[r²SCAN] V16ON [Cmmm]: computed band-gap energy = 0.00 eV
[HSE06] Sr2Pd3AuSnGe3 [Cm]: computed band-gap energy = 0.00 eV
[revTPSS] antimony [Imma]: computed band-gap energy = 0.00 eV [measured: Sb (amorphous): band gap 0.1 eV]
[PBEsol] Pt3S4Te2 [C2/m], (110) surface, 11.3 Å film: computed band-gap energy = 0.00 eV
[HSE06] MgAgBi [F-43m], (110) surface, 11.7 Å film: computed band-gap energy = 0.00 eV
[HSE06] K4BeP2 [R-3m], (11-20) surface, 8.3 Å film: computed band-gap energy = 0.81 eV
[r²SCAN] V2Mo13 [P-1], (110) surface, 8.3 Å film: computed band-gap energy = 0.00 eV
[HISS] Rb3As2(110) slab [C2/c], t_film = 18.9 Å: computed band-gap energy = 0.00 eV
[rMS-RPBEl] SnGeSiC7 [Cm]: computed band-gap energy = 0.29 eV
[r²SCAN] Ru2CuAl [P4/mmm]: computed band-gap energy = 0.00 eV
[PBEsol] Zr5S2(001) slab [C2/c], t_film = 9.6 Å: computed band-gap energy = 0.00 eV
[HSE03] Mg2C3 [C2/m], (010) surface, 14.0 Å film: computed band-gap energy = 2.28 eV
[r²SCAN] VHf2TaC4(11-20) slab [R-3m], t_film = 6.3 Å: computed band-gap energy = 0.00 eV
[BEEF-vdW] Hf3Ta2Se10 [C2/m], 2D sheet, N = 2 layers: computed band-gap energy = 0.00 eV
[r²SCAN-L] full-Heusler ScPd2Sn: computed band-gap energy = 0.00 eV [measured: band gap 0 eV (a metal, no gap)]
[HSE06] MoRhPt(110) slab [I4mm], t_film = 3.9 Å: computed band-gap energy = 0.00 eV
[HSE06] Cd2As2O7 [P-1]: computed band-gap energy = 3.60 eV
[HSE06] Mg3Pd3Ga2(110) slab [Cmcm], t_film = 7.7 Å: computed band-gap energy = 0.00 eV
[r²SCAN+D3(BJ)-ATM] Sc2InN3(001) slab [Cmcm], t_film = 6.8 Å: computed band-gap energy = 1.90 eV
[HSEsol+SOC] LaBiO2Se(010) slab [P2_1/m], t_film = 4.1 Å: computed band-gap energy = 2.97 eV
[r²SCAN] Sc8AlIn3Se4 [R-3m]: computed band-gap energy = 0.00 eV
[r²SCAN] HfGe2, (100) film, about 8 Å thick, with Sn for the outermost Ge: computed band-gap energy = 0.00 eV
[PBEsol] Y2AuZn(110) slab [Fm-3m], t_film = 10.0 Å: computed band-gap energy = 0.00 eV
[r²SCAN] SrAuZn3(100) slab [I4mm], t_film = 4.3 Å: computed band-gap energy = 0.00 eV
[LDA] RhRu6 [C2/m]: computed band-gap energy = 0.00 eV
[r²SCAN] LaSc2In3 [P4/mmm]: computed band-gap energy = 0.00 eV
[HSE06] Hf4InSn(101) slab [P4/mcc], t_film = 6.5 Å: computed band-gap energy = 0.00 eV
[PBEsol] Ti2TaNb3 [P-1]: computed band-gap energy = 0.00 eV
[HSE06] Rb2NaRhCl6 [P-3m1]: computed band-gap energy = 3.61 eV
[LDA] NbRu2Fe(110) slab [P4/mmm], t_film = 11.0 Å: computed band-gap energy = 0.00 eV
[HSE06] Sc2FeAg(110) slab [P4/mmm], t_film = 4.4 Å (remark: doubtful): computed band-gap energy = 0.00 eV
[HSE06] rhombohedral lanthanum cobalt manganite(11-20) slab, t_film = 8.2 Å: computed band-gap energy = 1.43 eV